In the lab, Na3PS4 (P-421c) shows a highest zone-centre phonon of 570 cm⁻¹ (powder, 100 K, Raman).
Q: What does PBEsol give for Na3PS4 (I-43m) (remark: without LO-TO splitting)?
A: The maximum zone-center phonon frequency (no LO-TO splitting) is 512 cm^-1.